- rhombohedral LaAlO3 (space group R-3c), -1.6% uniaxial strain parallel to [0001]: HSE06 computed lowest direct band-gap energy E_dir 5.337 eV; vs measured: unstrained LaAlO3 (R-3c): band gap 5.6 eV (single crystal, optical measurement)
- tetragonal Al6 Ga1 P7 (space group I-4m2): HSE06 computed lowest direct band-gap energy E_dir 2.339 eV
- trigonal Ge1 S1 (space group P3m1): M06-SX computed lowest direct band-gap energy E_dir 2.731 eV; vs measured: Ge1 S1 (Pnma): smallest direct gap 1.59 eV (single crystal, 295 K, photoreflectance)
- open-framework Si (Si24): N12-SX computed lowest direct band-gap energy E_dir 1.183 eV; vs measured: smallest direct gap 1.39 eV (powder, optical absorption edge)
- tetragonal SrHfO3 (space group I4/mcm), biaxially strained by -1.5% in the (110) plane: HSE06 computed lowest direct band-gap energy E_dir 5.749 eV; vs measured: SrHfO3 (Pnma): band gap 6.1 eV (film, spectroscopic ellipsometry)
- Mg4ZnS5 (space group R3m): DD-RSH-CAM+SOC computed lowest direct band-gap energy E_dir 4.856 eV
- ZnMoN2 (space group P63/mmc), -1.5% biaxial strain in the (10-10) plane: HSE06 computed lowest direct band-gap energy E_dir 2.455 eV, ΔE vs. the undeformed cell 8.101 meV/atom, mean in-plane stress (negative in compression) -9.139 GPa
- rhombohedral I3 Sn1 Tl1 (space group R-3): WC computed lowest direct band-gap energy E_dir 1.872 eV
- Mg3ZnO4 (space group P4/mmm), -4.5% uniaxial strain along [100]: LDA computed lowest direct band-gap energy E_dir 3.727 eV
- monoclinic Al1 Cd1 Cu1 S3 (space group Cm): r2SCAN-L computed lowest direct band-gap energy E_dir 0.881 eV
- monoclinic Cd2 Cs1 K1 Po2 S1 (space group Cm), +3.6% equibiaxial strain in (001), other strain components zero: HSE06 computed lowest direct band-gap energy E_dir 1.591 eV, ΔE vs. the undeformed cell 11.10 meV/atom, mean in-plane stress (negative in compression) 1.188 GPa
- Pd2Cl5F3 (space group Cm), -1.2% biaxial strain in the (001) plane: MS0 computed lowest direct band-gap energy E_dir 0.783 eV
- orthorhombic Cd1 Se3 Zn2 (space group Imm2): HISS computed lowest direct band-gap energy E_dir 2.386 eV
- orthorhombic Al2 O4 Sr1 (space group Pnma), pressurized to 2.5 GPa: r2SCAN+rVV10 computed lowest direct band-gap energy E_dir 5.175 eV; vs measured: Al2 O4 Sr1 (P21) at ambient pressure: band gap 6.5 eV
- scheelite ScVO4, biaxially strained by -1.5% in the (001) plane: LDA computed lowest direct band-gap energy E_dir 2.377 eV; vs measured: unstrained ScVO4 (I41/amd): optical gap 3.49 eV (77 K, lowest band of the luminescence excitation spectrum)
- rhombohedral Mg1 S2 Se2 Zn3 (space group R3m), -0.5% uniaxial strain parallel to [0001]: HSE06 computed lowest direct band-gap energy E_dir 2.668 eV
- orthorhombic Bi2 Cs1 F7 (space group Cmmm), uniaxially strained by +1.5% along [001], zero transverse strain: DD-RSH-CAM computed lowest direct band-gap energy E_dir 7.126 eV
- tetragonal Mg1 Te3 Zn2 (space group P-4m2): r2SCAN+D3(BJ) computed lowest direct band-gap energy E_dir 2.132 eV
- triclinic Ga2 O3 S3 Si2 (space group P1), same cell size and shape as Al2Si2S3O3: optB88-vdW computed lowest direct band-gap energy E_dir 2.073 eV
- rhombohedral Mg1 Se1 Te1 Zn1 (space group R3m): DD-r2SCANH computed lowest direct band-gap energy E_dir 3.076 eV
- tetragonal Cd4 S1 Se1 Te2 (space group P-42m), under +4.5% shear between [001] and [100]: LDA computed lowest direct band-gap energy E_dir 0.159 eV
- cubic Na3Sb (space group Fm-3m), -0.5% uniaxial strain parallel to [001]: revM06 computed lowest direct band-gap energy E_dir 2.676 eV, ΔE vs. the undeformed cell 0.096 meV/atom, uniaxial tensile stress (negative in compression) -0.064 GPa; vs measured: Na3Sb (hexagonal, Na3As type, P63/mmc): band gap 1.1 eV (n-type)
- trigonal F6 In1 Na1 Sr1 (space group P312), pressurized to 10 GPa: HSE06 computed lowest direct band-gap energy E_dir 8.136 eV
- Sn4SSeTe2 (space group R3m): HSE03 computed lowest direct band-gap energy E_dir 0.293 eV
- orthorhombic As2 In3 P1 (space group Imm2): HISS computed lowest direct band-gap energy E_dir 0.997 eV; vs measured: As2 In3 P1 (alloy, F-43m): band gap 0.7 eV (0 K, transmission edge and photoluminescence)
- orthorhombic Ba1 O4 S1 (space group Cmcm): HSE06 computed lowest direct band-gap energy E_dir 7.560 eV
- KSnSb (space group R3m): PBEsol computed lowest direct band-gap energy E_dir 0.408 eV
- HfZrO4 (space group I-4m2), at 7.5 GPa: DD-r2SCANH computed lowest direct band-gap energy E_dir 7.026 eV
- InSbS4 (space group P2/m), -0.5% uniaxial strain along [010]: r2SCAN0 computed lowest direct band-gap energy E_dir 2.472 eV
- orthorhombic Al2 As1 Ga3 Sb4 (space group Imm2), +1.5% uniaxial strain parallel to [010]: evGW0@r2SCAN computed lowest direct band-gap energy E_dir 1.002 eV
- monoclinic As1 Au1 K1 Rb1 (space group P21/m), -2.25% equibiaxial strain in (010), other strain components zero: DSH computed lowest direct band-gap energy E_dir 2.015 eV
- Mg2ZrO4 (space group Imma): PBEsol computed lowest direct band-gap energy E_dir 3.908 eV